Computed values

K4Ca2Cd2Bi3Sb (space group Fmm2) by DFT (r2SCAN) => maximum zone-centre phonon frequency ω_max of the modelled cell 199.8 cm⁻¹, mixing energy relative to K2CaCdSb2 and K2CaCdBi2 in the P-4m2 structure 0.803 meV per atom
magnesium silicon arsenide (space group Pna21) by DFT (r2SCAN) => CBM effective mass 0.40 m_e
tin platinum oxide (SnPtO4) (space group I41md) by WC (remark: doubtful: it includes the strain energy of another functional's geometry) => ΔE_f -1.1 eV per atom
sodium calcium lanthanum fluoride (NaCaLaF6) (space group P3) by DFT (r2SCAN) => ε_s 9
indium manganese vanadium hydride (InMnVH6) (space group P312) by DFT (r2SCAN) (remark: doubtful: the cell isn't fully relaxed) => bulk elastic modulus 30 GPa
calcium indium lead chloride (CaIn2PbCl6) (space group R3) by DD-r2SCANH => calculated band gap E_g 5.3 eV
cesium potassium aluminum chloride (Cs2KAlCl6) (space group Fm-3m) by hybrid DFT (HSE06) => calculated direct gap E_g,dir 6.088 eV
CaPbCdO2I2 (space group Cm) by DFT (r2SCAN) => CBM effective mass 0.67 m_e
TaW4Nb intermetallic (space group P-3m1) by hybrid DFT (HSE06) => lowest zone-center optical phonon frequency (negative if imaginary) 153.6 cm⁻¹
BaScIn2 (space group P4/mmm), on the lattice of BaYIn2 by r2SCAN+SOC => electronic density of states near the Fermi level (within about 0.2 eV) 0.758 states/eV per atom, mean Fermi velocity ⟨v_F⟩ 4.231 10⁵ m/s
monoclinic zirconia, at 10 GPa by DFT (PBEsol) => atomic volume 11 Å³ per atom; vs measured: ZrO2 (P21/c) at ambient pressure: volume = 11.73 Å³/atom (298 K, diffraction)
In4Sn (space group C2/m) by DFT (r2SCAN) => distance from indium to the closest atom in its first coordination shell 3.251 Å, maximum distance from In to its first-shell neighbors 3.748 Å
SrCd2Bi2 intermetallic (space group P-3m1) by PET-MAD-S 1.6 (machine-learned potential) (remark: without LO-TO splitting) => maximum zone-center phonon frequency (no LO-TO splitting) 118 cm⁻¹
AlBN2 (space group P3m1), +0.5% biaxial strain in the (0001) plane by DFT (PBEsol) => energy difference ΔE with respect to the unstrained lattice 0.676 meV per atom, avg. in-plane stress (+ = tension) 2.713 GPa
cobalt platinum silicide (CoPtSi4) (space group P4/mmm), at 6 GPa by DFT (r2SCAN) => room-temperature resistivity 14 uOhm cm
CsRbAuBi intermetallic (space group Ama2), on the lattice of CsKAuBi by DFT (r2SCAN) (remark: doubtful) => mean clamped-ion dielectric constant 7.281, long-wavelength index of refraction (isotropic average) 2.698